Calculated properties

formula; symmetry; system; method; remark; result; experimental value
zincblende zinc telluride; -; -; PBEsol; -; bulk elastic modulus 51 GPa; bulk modulus = 51 GPa
RuPtAgGa; #216; -; PET-OMAD-S (machine-learned potential); without LO-TO splitting; ω_max(Γ) 218 cm⁻¹; -
alpha-MoB2; P6/mmm; -; PBEsol; -; "N(E) within ~0.2 eV of EF 0.484 states/eV per atom; Fermi velocity averaged over the Fermi surface 6.572 10⁵ m/s; G_VRH 176.1 GPa; modulus of elasticity (Hill average) 446.6 GPa; elastic modulus C11 620.3 GPa; elastic modulus C12 143.4 GPa"; MoB2 (phase not stated): Young's modulus = 569 GPa
ordered Mg0.5Zn0.5Se; #156; -; PBEsol; -; ε(0) 8.8; -
LaSc3As4; #221; -; LDA; -; ΔHf -1.33 eV/atom; -
CdZn2S3; #156; -; PBEsol; -; "G_VRH 26.46 GPa; modulus of elasticity (Hill average) 70.60 GPa; elastic modulus C11 109.8 GPa; elastic modulus C12 50.22 GPa; elastic modulus C13 46.94 GPa"; -
AlBNAs; R3m; -; HSE06; -; computed smallest direct gap 1.462 eV; -
ZrV2B6; R-3m; -; PET-OMAD-S (machine-learned potential); -; bulk elastic modulus 236 GPa; -
ZrMoC2; P-6m2; -; LDA; -; "N(E) within ~0.2 eV of EF 0.197 states/eV per atom; Fermi velocity averaged over the Fermi surface 4.423 10⁵ m/s"; -
beta-cristobalite-type GeO2; I-42d; -; GLLB-SC; -; computed smallest direct gap 7.055 eV; GeO2 (rutile, P42/mnm): band gap = 4.68 eV (10 K, optical absorption)
cubic diamond (carbon); -; pressure: 3 GPa; PBEsol; -; "G_VRH 532.2 GPa; modulus of elasticity (Hill average) 1153 GPa; elastic modulus C11 1084 GPa; elastic modulus C12 150.5 GPa; elastic modulus C44 580.8 GPa"; "C (cubic, Fd-3m) at ambient pressure: C11 = 1079 GPa (single crystal), C12 = 125 GPa (single crystal), C44 = 576 GPa (single crystal); C (diamond, Fd-3m) at ambient pressure: shear modulus = 530 GPa, Young's modulus = 1000 GPa"
hcp elemental cadmium; #194; -; PBEsol; -; "N(E) within ~0.2 eV of EF 0.232 states/eV per atom; Fermi velocity averaged over the Fermi surface 13.27 10⁵ m/s; Drude ħω_p (rms average over x, y and z) 7.963 eV; Drude ħω_p (ab-plane component) 7.527 eV; Drude plasma frequency for light polarized along c 8.769 eV; (ρλ)_avg over directions 12.17 10⁻¹⁶ Ω m²"; -
α-NiS; P63/mmc; at 15 GPa; PBE; -; "(ρλ)_ab 14.63 10⁻¹⁶ Ω m²; ρ0 × λ (∥ c) 7.392 10⁻¹⁶ Ω m²"; -
rock-salt RbCl; Fm-3m; at 1 GPa; GW (G₀W₀@LDA); -; computed smallest direct gap 7.979 eV; RbCl (Fm-3m) at ambient pressure: band gap = 8.3 eV
PdHg2; #123; -; LDA; -; Debye temperature from elastic constants 179.6 K; -
Rb2Na; #164; -; TPSS; -; N(E) within ~0.4 eV of EF 0.709 states/eV per atom; -